Calculated properties

We ran GGA-PBEsol on La3Au3BiSbPH3 in R3 and found that its elastic constant C33 is 100.0 GPa, its elastic constant C44 is 48.61 GPa, its highest zone-centre vibration of the computed cell is 1276 cm⁻¹, its energy of mixing from La3Au3Bi2SbH3 and La3Au3SbP2H3 in the R3 structure is -2.401 meV/atom, its Poisson's ratio (Hill average) is 0.276 and its longitudinal speed of sound in a polycrystal is 3.740 km/s.

We ran GGA-PBEsol on chalcopyrite lithium gallium selenide and found that its elastic constant C33 is 53.07 GPa, its elastic constant C44 is 26.35 GPa, its highest zone-centre vibration of the computed cell is 341.4 cm⁻¹, its Poisson's ratio (Hill average) is 0.307, its longitudinal speed of sound in a polycrystal is 3.808 km/s and its transverse speed of sound in a polycrystal is 2.008 km/s.

Experimentally, BiNiY (F-43m) at ambient pressure has a hole mass of 0.4 m_e (powder, 300 K, density-of-states mass from Seebeck and Hall data). When half-Heusler BiNiY (4 GPa) is calculated with GGA-PBEsol (remark: doubtful: the gap is so narrow that the bands may be inverted), the hole mass (harmonic mean over directions) is 0.208 m_e.

When cubic AuGeZn in F-43m is calculated with GGA-PBEsol, the phonon-limited resistivity at 300 K is 12.8 μΩ cm.

When ScInTe2 in R-3m is calculated with r²SCAN, the lattice constant a is 4.236 Å, the lattice constant c is 23.87 Å, the density is 5.572 g/cm³ and the mean distance to the nearest neighbour is 3.061 Å.

When Ru4GeSi in P4/mmm (on the lattice of Pt4GeSi) is calculated with WC, the density of states within about 0.2 eV of the Fermi level is 1.472 states/eV per atom.

We ran GGA-PBEsol on PtAl7 in C2/m (remark: without LO-TO splitting) and found that its top optical phonon is 376 cm-1.

We ran GGA-PBEsol on tetragonal YNbO4 (yttrium niobate) in I41/amd and found that its lowest optical phonon at the zone centre (negative if imaginary) is 84.71 cm⁻¹, its mean electronic relative permittivity is 4.086, its mean lattice thermal conductivity at 300 K is 3.209 W/(m K), its lattice thermal conductivity across the c axis at 300 K is 3.080 W/(m K), its lattice thermal conductivity along the c axis at 300 K is 3.467 W/(m K) and its mean lattice thermal conductivity at 300 K with a single isotope of each element is 3.210 W/(m K).